First-principles data

Ca3Ag3SbP2 (P-6) by GGA-PBEsol => Voigt–Reuss–Hill shear modulus 40.48 GPa, modulus of elasticity (Hill average) 101.8 GPa, single-crystal elastic constant C11 121.0 GPa, single-crystal elastic constant C12 42.54 GPa, single-crystal elastic constant C13 45.25 GPa, single-crystal elastic constant C33 119.9 GPa
CsMg2Cd2As3 (Pmmm) by PET-MAD-S 1.6 (machine-learned potential) => volume per atom 27 Å^3/atom
RuIrCo4 (C2/m) by LDA (remark: doubtful: it includes the strain energy of another functional's geometry) => formation enthalpy 0.5 eV atom⁻¹
Hf2Zr2CN3 (P3m1), at 4.5 GPa by PET-OMat-S (machine-learned potential) => volume per atom 12 Å^3/atom
Li2YScTe4 (P-1) by r²SCAN => volume per atom 27 Å^3/atom
Th4N2As2SO (C222) by LAK => volume per atom 22 Å^3/atom
ordered Cd0.5Zn0.5Se0.75Te0.25 (C2), biaxial ε_∥ = -0.5%, (001) plane by GGA-PBEsol => volume per atom 26 Å^3/atom
PbGe2Cl6 (C2/m), uniaxial strain ε = -2% along [100] by r2SCAN+rVV10 => volume per atom 31 Å^3/atom
SrO2 (Pnma), biaxial ε_∥ = +0.8%, (001) plane by PET-OMat-S (machine-learned potential) => volume per atom 18 Å^3/atom; vs observed: unstrained SrO2 (I4/mmm): volume 13.76 Å³/atom (diffraction)
Mg2AgO6Br (R3), same cell size and shape as Mg2AgO6I by GGA-PBEsol => calculated E_gap 0.0 eV
Ag7Ni2 (Fmmm) by EAM (force field) => Debye temperature (elastic) 257.2 K
Ca2PtNi3P4 (P-4m2) by HSE06 => calculated E_gap 0.0 eV
Fe5In (P4/mmm) by PET-OMat-S (machine-learned potential) => volume per atom 13 Å^3/atom
RbAuS2 (Cmcm) by r²SCAN => calculated E_gap 1.2 eV
SrPd2CdAl (I-4m2), same cell size and shape as SrPd2GaAl by rSCAN => electronic density of states near the Fermi level (within about 0.2 eV) 0.414 states/eV per atom
FePtNi14 (Amm2) by PBEsol+DMFT => largest long-lived d-shell local moment in the paramagnetic state 2.650 Bohr magnetons, max. d-shell μ_inst 2.858 Bohr magnetons